Formula	Space group	Functional	Formation energy [eV per atom]	experimental value
RbSrBi	P4/nmm	r2SCAN	-0.9	-
SrPtSi3	I4mm, No. 107	r2SCAN+rVV10	-0.7	-
Ca2BC2N2(CN)	R3m, No. 160	r2SCAN+rVV10	-0.3	-
LaZn4	Cmcm, No. 63	r2SCAN	-0.4	formation enthalpy -162 kJ/mol (give or take 0.031, at 298 K, by solution calorimetry in tin)
K5Mo11O31	Amm2	r2SCAN	-2.2	-
KAgFeSe2	I-4m2, No. 119	r2SCAN	-0.6	-
MnO2	Fd-3m	PBE+U	-1.7	MnO2 (pyrolusite, P42/mnm): formation enthalpy -520 kJ/mol (298 K)
K3Mo4O12	P4/mmm, No. 123	r2SCAN	-2.2	-